Crystal; Symmetry; Case; Theory; Volume per atom [Å3/atom]; observed
Bi2 O9 Sr1 Ta2; No. 139; -2% isotropic strain within the (001) plane; DFT (PBEsol); 13; unstrained Bi2 O9 Sr1 Ta2 (I4/mmm): volume = 13.85 Å³/atom (diffraction)
As1 Mg1 O6 V1; No. 8; uniaxial strain ∥ [001]: +1.5%; DFT (r2SCAN); 12; -